First-principles data

| compound | space group | case | lab value | functional | remark | result |
|---|---|---|---|---|---|---|
| Mg$_{4}$TeSe$_{3}$ | P-3m1, no. 164 | - | - | r2SCAN+rVV10 | - | ρ$_{calc}$ 4.41 g/cm^3; decomposition energy ΔE$_{d}$ (compound minus competing phases) 43 meV per atom; cohesive energy (E$_{coh}$) 3.55 eV atom⁻¹ |
| Na$_{2}$In$_{2}$Te$_{3}$ | C2/m, no. 12 | - | - | DFT (r2SCAN) | - | mean atomic volume 33.6 Å³/atom |
| AlGeTe | P6$_{3}$mc, no. 186 | - | - | vdW-DF3-opt2 | - | magnetic moment per atom 0.00 μB per atom |
| Hf$_{2}$N$_{2}$Se | P-3m1, no. 164 | (0001) surface | - | DFT (r2SCAN) | - | IP 6.22 eV |
| NbGeSb | P4/nmm | interstitial H | - | revTPSS | in a cell of 12 atoms | E$_{b}$ of one added H atom -1.22 eV; relaxation volume of one H interstitial 4.5 Å3 |
| α-SnO | - | - | band gap = 0.7 eV | DFT (r2SCAN) | - | theoretical bandgap energy 0.36 eV |
| NaSiSe2 | P2/m | (001) surface | - | r2SCAN+rVV10 | - | γ$_{surf}$ 0.35 J m⁻² |
| Cs$_{6}$O$_{3}$Te$_{2}$ | Pm-3m, no. 221 | - | - | r2SCAN+rVV10 | - | mean atomic volume 35.5 Å³/atom |
| Pb$_{2}$ZnSi$_{2}$O$_{7}$ | Fddd, no. 70 | (001) surface | - | DFT (r2SCAN) | - | E$_{ads}$(H$_{2}$O) -0.77 eV |
| InRh12Sb10Se13 | P3 | - | - | r2SCAN+rVV10 | - | B$_{0}$ 128 GPa |
| NaAlSe$_{2}$ | I-42d, no. 122 | - | NaAlSe2 (C2/c): volume = 24.88 Å³/atom (diffraction) | DFT (r2SCAN) | - | mean atomic volume 26.1 Å³/atom |
| Li$_{3}$LaAs$_{2}$ | P-3m1, no. 164 | - | - | r2SCANh | - | enthalpy of formation -1.22 eV atom⁻¹ |
| ScHgB | R-3m | (0001) surface | - | DFT (r2SCAN) | - | γ$_{surf}$ 0.72 J m⁻² |
| Mg$_{3}$HfBe$_{2}$B$_{26}$ | P-1, no. 2 | - | - | r2SCAN+rVV10 | - | shear modulus of elasticity 162 GPa; Young's modulus 374 GPa |
| Zr$_{7}$Ni$_{8}$Sb$_{8}$ | F-43m, no. 216 | - | - | DFT (r2SCAN) | - | theoretical bandgap energy 0.00 eV |
| CsScSe$_{2}$ | R-3m, no. 166 | (10-14) surface | - | r2SCAN+rVV10 | - | VBM depth below vacuum (semi-local functional) 4.23 eV; CBM depth below vacuum (semi-local functional) 2.61 eV |
| KBa$_{2}$O(AsO$_{4}$) | I4/mcm, no. 140 | (111) surface | - | DFT (r2SCAN) | - | γ$_{surf}$ 0.63 J m⁻² |
| LiAlTeSe | Pna2$_{1}$, no. 33 | - | - | r2SCAN+rVV10 | - | enthalpy of formation -1.03 eV atom⁻¹ |
| CsLiMg$_{2}$O$_{3}$ | Ama2, no. 40 | - | - | G0W0@r2SCAN | - | minimum direct band gap E$_{g}$ (G0W0 on r2SCAN) 5.91 eV; energy of the minimum direct gap above E$_{g}$ in r²SCAN-based G₀W₀ 0.00 eV |
| Hf$_{3}$Te$_{2}$ | I4/mmm, no. 139 | - | - | r2SCAN+D4 | - | magnetic moment per atom 0.00 μB per atom |
| Be$_{32}$NiTe$_{32}$ | R3m, no. 160 | - | - | DFT (r2SCAN) | - | shear modulus of elasticity 42 GPa; Young's modulus 101 GPa |
| AlNb$_{3}$(PO$_{4}$)$_{6}$ | R3, no. 146 | - | - | DFT (r2SCAN) | - | energy of the self-trapped electron level below the conduction band edge 1.56 eV; self-trapping energy E$_{ST}$ for electrons 0.68 eV; depth of the self-trapped electron level on Nb 1.56 eV |
| Cu$_{7}$HfGeMo$_{3}$O$_{20}$ | P1, no. 1 | - | - | hybrid DFT (HSE06) | the magnetic order is undecided | magnetic moment per atom 0.22 μB per atom |
| CuIr$_{15}$O$_{36}$ | P2/m, no. 10 | - | - | DFT (r2SCAN) | - | maximum local moment m$_{max}$ 0.63 μ_B; net magnetization 0.08 T; unsigned degree of spin polarisation at E$_{F}$ 16 % |